{"compound": "2H-carborundum", "system": "Ir_Si defect, 6.25% Ir doping", "method": "DFT-HSE06", "calculated largest E_g near the Fermi energy [eV]": 1.134, "calculated electronic gap between occupied and empty levels [eV]": 0.761, "total spin magnetic moment of the cell [μB]": 1, "maximum local spin moment [μB]": 0.295, "lab value": "undoped SiC (2H, P63mc): band gap = 3.3 eV (indirect)"}
{"compound": "Ni3Mg2As", "space_group": "R-3m, No. 166", "system": "V_Ni (q = 0) defect, 24-atom simulation cell, with respect to the elemental phases", "method": "r2SCAN-L", "remark": "doubtful: it includes the strain energy of another functional's geometry", "E_form [eV]": 1.0}
{"compound": "rock-salt indium monophosphide", "method": "DFT-r2SCAN", "volume [Å³ per atom]": 21, "lab value": "InP (F-43m): volume = 25.41 Å³/atom (diffraction)"}
{"compound": "Hf2SSe3", "space_group": "Pmn2_1, No. 31", "system": "two-dimensional crystal, layer count 1", "method": "GLLB-SC", "hole effective mass (harmonic mean over directions) [m_0]": 0.227}
{"compound": "Sr3SeTe2", "space_group": "C2/m, No. 12", "system": "P_Se defect, 1/5 substitution", "method": "DFT-HSE06", "remark": "doubtful: it includes the strain energy of another functional's geometry", "substitutional energy [eV]": 3.3}
{"compound": "Y2O2BrI", "space_group": "P4mm, No. 99", "system": "Te_Br defect, 1/4 substitution", "method": "rVV10", "total spin magnetic moment of the cell [μB]": 1}
{"compound": "wolframite-type GaTaO4", "space_group": "P2/c", "system": "Ag substituting for Ga, 1 in 4", "method": "DFT-HSE06", "unit-cell parameter a [Å]": 4.619, "unit-cell edge length b [Å]": 5.633, "cell length c [Å]": 5.027, "average distance from the dopant site to its 6 nearest neighbors [Å]": 2.117, "relative change in volume per atom [%]": 2.905}
{"compound": "yttrium oxyorthogermanate", "space_group": "C2/c, No. 15", "system": "Si_O defect (site 5 of 5), 1/20 substitution", "method": "DFT-PBEsol", "substitutional energy [eV]": 7.1}